Calculated properties

GeBi2Te4 [R-3m], +1.5% strain along [1-100], no Poisson relaxation by rVV10 (remark: without LO-TO splitting) => highest zone-center phonon 137 cm⁻¹; vs lab value: unstrained GeBi2Te4 (R-3m): highest zone-centre phonon = 152 cm⁻¹ (single crystal, 300 K, Raman scattering)
SrCaMgPSb [Cmc21] by PET-MAD-S 1.6 (machine-learned potential) => bulk modulus 41 GPa
NbCo [P2/m] by HSE => formation energy 0.27 eV per atom
Sc3Ni2Zn [P4/mmm], -1.2% equibiaxial strain in (100) by HSE => volume 16.5 Å³ per atom
Li2AcBSe2S2 [Fmm2] by r²SCAN => electron effective mass 0.43 electron masses
LaCdSi [P63/mmc] by GGA-PBEsol (remark: without LO-TO splitting) => highest zone-center phonon 306 cm⁻¹
TiMo3S6Te2 [P3m1], -1.5% equibiaxial strain in (0001) by HSE06+D3(BJ) => calculated band gap 0.00 eV
Ti2IrN [R-3m] by r²SCAN => resistivity times mean free path, ρλ (along c) 19.77 10⁻¹⁶ Ω m²
Ar [Pm-3n] by DFT-LDA => volume 30.2 Å³ per atom
CuAlSnS4 [I-4] by DD-RSH-CAM => calculated smallest direct gap 3.110 eV
Hf5Ga2C3 [R-3m], under 12 GPa by GGA-PBEsol => density of states within about 0.2 eV of the Fermi level 0.236 states/eV per atom
ordered Mg2PtIn0.5Al0.5 [P-6m2] by r2SCAN+SOC => density of states within about 0.2 eV of the Fermi level 0.301 states/eV per atom
SnHfSi2O8 [Cmm2] by GGA-PBEsol => transverse speed of sound in a polycrystal 4.429 km/s, elastic Debye temperature 680.9 K
Cd6HfO8 [Fm-3m] by MACE-MPA-0 (machine-learned potential) => lowest optical phonon at the zone centre (negative if imaginary) 54.44 cm⁻¹
Hf2NbAl [P4/mmm], on the lattice of Hf2ZrAl by WC => calculated band gap 0.00 eV
ordered Mg0.5Cd0.25Zn0.25O [R3m] by rVV10 => volume 10.8 Å³ per atom
MoSi5C6 [P3m1] by DFT-LDA => volume 10.6 Å³ per atom
zirconium monotelluride (ZrTe) [P4/nmm] by SevenNet-l3i5 (machine-learned potential) => volume 26.9 Å³ per atom; vs lab value: ZrTe (P-6m2): volume = 23.68 Å³/atom (diffraction)
CaAgGa2Si [Imm2] by DFT-LDA (remark: doubtful: it includes the strain energy of another functional's geometry) => formation energy -0.38 eV per atom
VNi [P4/mmm] by MS2 => volume 11.6 Å³ per atom
A15 trivanadium silicide, uniaxially strained by -3% along [110] by GGA-PBEsol (remark: without LO-TO splitting) => highest zone-center phonon 376 cm⁻¹
Sn2S3Te [P-3m1], +1% biaxial strain in the (0001) plane, other dimensions held by r2SCAN+rVV10+SOC => energy relative to the unstrained cell 2.257 meV/atom, mean in-plane stress, positive in tension 1.378 GPa
SrAuPtSi2 [I-4m2] by WC => density of states within about 0.2 eV of the Fermi level 0.468 states/eV per atom
TaTiNb4Si4 [P4/m], +1% biaxial strain in the (001) plane, other dimensions held by rVV10 => density of states within about 0.2 eV of the Fermi level 0.571 states/eV per atom